Computed values

At the PET-OMat-S (machine-learned potential) level, Mn3FeAl4 (P4/mmm, No. 123) (remark: doubtful: it relaxed to a cell whose proportions differ from the given one's by over 8%; without LO-TO splitting) shows a top zone-centre optical mode of 343 cm-1.
At the MACE-MPA-0 (machine-learned potential) level, In6GaP2Sb5 (R3m) (remark: without LO-TO splitting) shows a top zone-centre optical mode of 297 cm-1.
At the SevenNet-0 (machine-learned potential) level, TaRuNi4 (F-43m, No. 216) (remark: without LO-TO splitting) shows a top zone-centre optical mode of 416 cm-1.
At the DFT-PBEsol level, body-centered tetragonal NbO2 (I41/a, No. 88) (sheared by +3.6% between the [001] and [110] axes) (remark: without LO-TO splitting) shows a top zone-centre optical mode of 746 cm-1.
According to DFT-PBEsol, RbYO2 (R-3m, No. 166) (remark: without LO-TO splitting) has a top zone-centre optical mode of 467 cm-1.
According to vdW-DF3-opt1, Cs2TeCl4I2 (I4/m) (remark: without LO-TO splitting) has a top zone-centre optical mode of 256 cm-1.
According to MACE-MPA-0 (machine-learned potential), YRhZn4 (F-43m) (remark: without LO-TO splitting) has a top zone-centre optical mode of 271 cm-1.
According to PET-OMat-S (machine-learned potential), wurtzite CdO (+2% [11-20] uniaxial strain) (remark: without LO-TO splitting) has a top zone-centre optical mode of 417 cm-1. As measured, unstrained CdO (rocksalt, Fm-3m) has a highest zone-centre phonon of 262 cm⁻¹ (infrared measurements).
At the PET-OMat-S (machine-learned potential) level, Ta3P4 (Immm) (remark: without LO-TO splitting) shows a top zone-centre optical mode of 424 cm-1.
At the vdW-DF-cx level, MgIn2 (I4/mmm, No. 139) (+4.5% [110] uniaxial strain) (remark: doubtful: the differences between the cells may be largely numerical noise or rounding; without LO-TO splitting) shows a top zone-centre optical mode of 198 cm-1.
At the PET-MAD-S 1.6 (machine-learned potential) level, Pb2CdSSe2 (I4mm, No. 107) (remark: without LO-TO splitting) shows a top zone-centre optical mode of 198 cm-1.
According to DFT-r2SCAN, K2PdS2 (Cmc21, No. 36) (remark: without LO-TO splitting) has a top zone-centre optical mode of 325 cm-1.
At the DFT-r2SCAN level, Y2O2Te (I4/mmm, No. 139) (under biaxial strain of +2% in the (110) plane) (remark: without LO-TO splitting) shows a top zone-centre optical mode of 522 cm-1.
According to EAM (force field), Ag3Cu5 (Cm, No. 8) (remark: without LO-TO splitting) has a top zone-centre optical mode of 235 cm-1.
According to DFT-r2SCAN, Ag2Cu7 (Immm, No. 71) (remark: without LO-TO splitting) has a top zone-centre optical mode of 251 cm-1.
At the SevenNet-0 (machine-learned potential) level, RuIrNi3Al5 (Cm, No. 8) (remark: without LO-TO splitting) shows a top zone-centre optical mode of 338 cm-1.
According to DFT-HSE06, NbLi7 (Fm-3m) (remark: without LO-TO splitting) has a top zone-centre optical mode of 360 cm-1.
At the MACE-MPA-0 (machine-learned potential) level, TaCr2B4 (Immm) (remark: without LO-TO splitting) shows a top zone-centre optical mode of 788 cm-1.
According to PET-OMat-S (machine-learned potential), CoAlY (Pnma) (remark: without LO-TO splitting) has a top zone-centre optical mode of 326 cm-1.
According to SevenNet-0 (machine-learned potential), GaAlBSb3 (Cm, No. 8) (remark: without LO-TO splitting) has a top zone-centre optical mode of 508 cm-1.
According to PET-OMat-S (machine-learned potential), InGa6As3Sb4 (R3m, No. 160) (remark: without LO-TO splitting) has a top zone-centre optical mode of 242 cm-1.
At the HSE06+D3(BJ) level, C5H4N2O2 (P21/m, No. 11) (remark: without LO-TO splitting) shows a top zone-centre optical mode of 3261 cm-1.
At the DFT-PBEsol level, Sc2GaAlN4 (I-4) (remark: without LO-TO splitting) shows a top zone-centre optical mode of 640 cm-1.
At the PET-MAD-S 1.6 (machine-learned potential) level, Sn4C2AsSe (P-6m2, No. 187) (remark: without LO-TO splitting) shows a top zone-centre optical mode of 256 cm-1.
According to DFT-HSE06, Ta3Pd (Pm-3n) (remark: without LO-TO splitting) has a top zone-centre optical mode of 268 cm-1.
According to PET-MAD-S 1.6 (machine-learned potential), Ti4ZrC4 (I4/m, No. 87) (remark: without LO-TO splitting) has a top zone-centre optical mode of 650 cm-1.
At the MACE-MPA-0+D3(BJ) (machine-learned potential) level, RbTlHg2Sb2 (P-3m1) (remark: without LO-TO splitting) shows a top zone-centre optical mode of 139 cm-1.
According to DFT-PBEsol, Li2CN2 (I4/mmm) (remark: without LO-TO splitting) has a top zone-centre optical mode of 2062 cm-1. In the lab, it shows a highest zone-centre phonon of 2035 cm⁻¹ (powder, diffuse-reflectance FTIR).
At the PET-OMat-S+D3(BJ) (machine-learned potential) level, C2H7ClN4O5 (P21/c, No. 14) (remark: without LO-TO splitting) shows a top zone-centre optical mode of 3549 cm-1.
At the SevenNet-0 (machine-learned potential) level, CoNi7B4 (Amm2, No. 38) (remark: without LO-TO splitting) shows a top zone-centre optical mode of 523 cm-1.
At the DFT-r2SCAN level, Ca2Ta2O7 (P21, No. 4) (remark: without LO-TO splitting) shows a top zone-centre optical mode of 901 cm-1.
At the MACE-MPA-0 (machine-learned potential) level, WIr2Co (Amm2, No. 38) (remark: without LO-TO splitting) shows a top zone-centre optical mode of 216 cm-1.